Crystal, Space group, Method, Remark, ΔE_f [eV atom⁻¹], measured
cubic barium metastannate, Pm-3m, "HSE06, corrected for spin-orbit coupling", -, -2.25, -
β-K2SO4-type thallous selenate, -, HSE06+D3, D3 may have made this false, -0.89, formation enthalpy -151 kcal/mol (298 K)
neodymium gallium oxide, Pnma, SCAN, -, -2.93, -
full-Heusler Ni2SnZr, -, r²SCAN0, -, -0.51, -
defect chalcopyrite mercury indium selenide, -, r²SCAN+D4, -, -0.59, -
tetragonal platinous sulfide, -, r²SCAN+D3, -, -0.53, formation enthalpy -81.6 kJ/mol (cooperite)
BaHgS2, Pmc21, PBE0, -, -1.35, -
BBr3O7Pb7, C2/c, "HSE06, corrected for spin-orbit coupling", -, -1.20, -
C14 Mn2Sc, P63/mmc, BLYP, -, -0.19, -
distorted-rutile niobium(IV) oxide, I41/a, HSEsol, -, -2.73, formation enthalpy -387.8 kcal/mol for Nb2O4 (298 K)
stephanite (Ag5S4Sb), -, BEEF-vdW, -, -0.12, -
potassium monoferrite, Pbca, "PET-OMATPES (a learned potential that was trained on r²SCAN), at its own relaxed structure and not DFT's", -, -1.72, "formation enthalpy -691 kJ/mol, or -1.79 eV/atom (298 K, thermochemical tables)"
β-sodium ferrite, -, r²SCAN+rVV10, -, -1.81, "formation enthalpy -698.3 kJ/mol (orthorhombic, 298 K)"
ferroelectric lithium metaniobate, R3c, vdW-DF2, -, -2.93, "formation enthalpy -1342 kJ/mol (rhombohedral, powder, 298 K, oxide melt solution calorimetry with thermochemical cycle)"
ScOs2, P63/mmc, r²SCAN+rVV10, -, -0.39, -
cobalt monoboride, Pnma, r²SCAN+D4, -, -0.32, -
A15 IrV3, -, vdW-DF-cx, -, -0.50, -
eulytite-type bismuth orthogermanate, -, vdW-DF3-opt2, -, -1.61, -
Au2K2S4Sn, P-1, rev-vdW-DF2, -, -0.71, -
herzenbergite (stannous sulfide), -, optB88-vdW, -, -0.56, formation enthalpy -0.518 eV/atom (298 K)
Ba2In2Se5, Pbca, RPBE, -, -1.24, -
hexagonal rhenium diboride, P63/mmc, r²SCAN0, -, -0.52, -
monoclinic purple tungsten oxide, -, HSEsol, -, -2.16, formation enthalpy -13800 kJ/mol (monoclinic)
sodium triborate, P21/c, DFT-LDA, -, -2.66, "formation enthalpy -2.6476 eV/atom (monoclinic, 298 K)"
B2 CoAl, Pm-3m, r²SCANh, -, -0.51, formation enthalpy -26.4 kcal/mol (CsCl type)
orthorhombic calcium dichloride, Pnnm, PBE0, -, -2.59, formation enthalpy -795 kJ/mol (298.15 K)
MnSO4, Cmcm, BEEF-vdW, -, -1.47, "formation enthalpy -1066 kJ/mol (orthorhombic, 298 K)"
Heusler AlMn2V, Fm-3m, revPBE, -, -0.30, -
orthorhombic calcium metatantalate, -, PBE+D3, -, -3.05, -
BIn2O12P3, P63/m, revPBE, -, -1.95, -
skutterudite LaRu4Sb12, -, r2SCAN meta-GGA, -, -0.41, -
Ir3La, R-3m, BEEF-vdW, -, -0.54, -